monoclinic SnHfSe2Te2 [Pm]
functional: rev-vdW-DF2
electronic DOS in a window of about ±0.2 eV centered on the Fermi energy: 0.284 states/eV per atom

1T-HfS2 [P-3m1]
functional: HSE06@PBE
calculated band-gap energy: 1.7 eV
experiment: band gap 2.06 eV (an indirect gap, at 20 K, by optical transmittance and thermoreflectance, on a single crystal)

orthorhombic Nb3W [Pmmm], niobium-site tantalum (site 1 of 3), biaxial ε_∥ = -0.8% in (100) ({110} in cubic indices), 16.7% Ta
functional: r2SCAN
electronic DOS in a window of about ±0.4 eV centered on the Fermi energy: 0.987 states/eV per atom

tetragonal PbF4 [I4/mmm]
functional: HSE06@PBE
calculated largest gap near E_F: 3.783 eV
calculated occupied-unoccupied gap: 3.783 eV